## rhombohedral CdZnSi₂O₆ (R3, no. 146), +4.5% biaxial strain in the (0001) plane, other dimensions held
PET-OMat-S (machine-learned potential) results
total energy per atom referenced to zero strain: 57.72 meV per atom
mean biaxial stress (tension positive): 17.40 GPa

## Ba3SnO4, sheet, +2% uniaxial strain along a shortest lattice vector
HSE06@PBE results
remark: doubtful
EA: 2.89 eV

## orthorhombic CoAgGe₂ (Pmn2₁, no. 31)
GGA-PBEsol results
density of states within about 0.2 eV of the Fermi energy: 0.522 states/eV per atom

## tetragonal W₄Mo₃ (I4mm, no. 107)
MACE-MPA-0 (machine-learned potential) results
lowest optical-branch frequency at the BZ center (negative for an imaginary mode): 27.33 cm⁻¹

## cubic BP, -1% uniaxial strain along [110]
GFN1-xTB (tight binding) results
total energy per atom referenced to zero strain: 1.242 meV per atom
uniaxial stress (tension positive): -3.372 GPa

## hexagonal NaHgP (P6₃mc, no. 186)
r²SCAN+D3(BJ) results
bulk modulus K: 34 GPa

## B2 RuAl (Pm-3m, no. 221)
GGA-PBEsol results
remark: without LO-TO splitting
top zone-centre optical mode: 323 cm⁻¹

## trigonal Al₄ZrC₄ (P-3m1, no. 164), -2% uniaxial strain along [1-100]
r²SCAN results
unit-cell edge length a: 3.295 Å
c: 22.05 Å
crystallographic density Dx: 3.907 g/cc
nearest-neighbor distance averaged over all atoms: 2.028 Å
minimum distance from Al to its nearest neighbors: 1.916 Å
longest Al–neighbour distance in the first coordination sphere: 2.189 Å
observed: unstrained Al4ZrC4 (P-3m1): a = 3.325, c = 21.972 Å (X-ray powder diffraction)

## monoclinic AgAu₃S₂ (C2/m, no. 12)
r²SCAN results
electron effective mass: 0.30 m_e

## orthorhombic InGaSbAs (I2₁2₁2₁, no. 24)
GGA-PBE results
formation energy from the elements: -0.19 eV atom⁻¹

## rhombohedral LaYAl₂O₆ (R32, no. 155)
LAK results
formation energy from the elements: -3.63 eV atom⁻¹

## cubic Ti₃Mn (Pm-3m, no. 221)
SevenNet-0 (machine-learned potential) results
atomic volume: 15.3 Å^3/atom

## Bi₂InSbTe₆, nanosheet
r²SCAN results
formation energy from the elements: -0.24 eV atom⁻¹

## PbPTe3 (P21/c)
GGA-PBEsol results
mean distance between the Te site and its first-shell neighbors: 2.493 Å

## Sn3S4Se2, sheet, -0.75% uniaxial strain in its plane, at right angles to a shortest lattice vector
GGA-PBEsol results
unit-cell edge length a: 3.705 Å
b: 19.02 Å
nearest-neighbor distance averaged over all atoms: 2.586 Å
distance between the outermost atomic planes: 3.275 Å
minimum distance from Sn to its nearest neighbors: 2.549 Å
longest Sn–neighbour distance in the first coordination sphere: 2.683 Å

## tetragonal WS₃ (P4/nmm, no. 129)
SevenNet-l3i5 (machine-learned potential) results
remark: doubtful: it includes the strain energy of another functional's geometry
formation energy from the elements: 0.00 eV atom⁻¹